Calculated properties

At the HSEsol level, ordered Ta0.5Nb0.5Te4 in P422 (remark: doubtful: it includes the strain energy of another functional's geometry) shows a ΔE_mix vs. P4/mcc NbTe4 and P4/mcc TaTe4 of -3.637 meV per atom.
At the PBE+U level, a neutral missing Cu atom in Na3CuO2 in Ibam (24-atom cell) shows a total magnetic moment per cell of 1 Bohr magnetons and a max. atomic spin moment m_s of 0.237 Bohr magnetons.
At the MACE-MPA-0 (machine-learned potential) level, ordered Mg0.5Zn0.5SnO3 in R3 shows a B_0 of 147 GPa.
At the r²SCAN level, TaW2Mo2N5 in P-6m2 shows a DOS within ~0.4 eV of E_F of 0.480 states/eV per atom.
At the SCAN level, a two-dimensional (2D) nanosheet of tungsten diselenide shows an E_vac − E_CBM of 3.62 eV.
According to GGA-PBEsol, a (11-20) slab of AlBN2 (about 7 Å thick ({110} on the underlying cubic axes), with Sb for the outermost Al) has a VBM depth below vacuum of 4.93 eV.
According to PBE+D3(BJ), In6Ga6TeS2Se9 in P31m has an electron effective mass m* of 0.10 m_0.
According to PBE0@PBE, a neutral Al antisite on the Ga site (site 3 of 5) in Ga5AlN6 in Cm (24-atom cell) has a calculated largest E_g near the Fermi energy of 4.376 eV and a calculated electronic gap between occupied and empty levels of 4.376 eV.
At the GGA-PBE level, In2Ga4ScAlO12 in P1 (remark: doubtful: it includes the strain energy of another functional's geometry) shows a ΔE_mix vs. Cm InGa2AlO6 and Cm InGa2ScO6 of 1.872 meV per atom.
According to GGA-PBE, the (110) surface of fluorite calcium fluoride (9.4 Å film) (remark: doubtful: it includes the strain energy of another functional's geometry) has a surface energy of 0.65 J/m². Experimentally, CaF2 (Fm-3m) has a surface energy of 0.45 J/m² (experimental).
At the GGA-PBE level, WTeMo2O12 in I4mm (remark: doubtful: the cell and its end members may not have kept one structure) shows a ΔE_mix vs. P4mm WMoO6 and P4mm TeMoO6 of 1.813 meV per atom.
At the r²SCAN level, ordered Cd0.5Hg0.5Se in Pmn21 shows a cell length a of 4.365 Å, a b lattice parameter of 8.715 Å and a c-axis length of 6.159 Å.
At the r²SCAN level, a (001) film of CaBi2 (about 9 Å thick, with Sr for the outermost Ca) (remark: doubtful) shows a DOS within ~0.2 eV of E_F of 0.401 states/eV per atom.
At the GGA-PBE level, RbKGeF6 in P3m1 (remark: doubtful) shows a hole effective mass (harmonic mean over directions) of 8.218 m_0, a Voigt–Reuss–Hill shear modulus of 6.77 GPa, a Hill Young's modulus E_H of 14.00 GPa, a C11 of 38.92 GPa, a C12 of 9.31 GPa and a C13 of -4.42 GPa.
At the GGA-PBEsol level, the (11-20) surface of ordered HgSe0.5Te0.5 in R3m (9.0 Å film) shows a surface energy of 0.16 J/m².
According to revPBE, CrFeCoSi in F-43m (remark: doubtful) has a total magnetic moment per atom of 0.70 μ_B/atom. When CrFeCoSi (alloy, Fm-3m) is measured, the saturation moment per atom is 0.705 μB (saturation magnetization).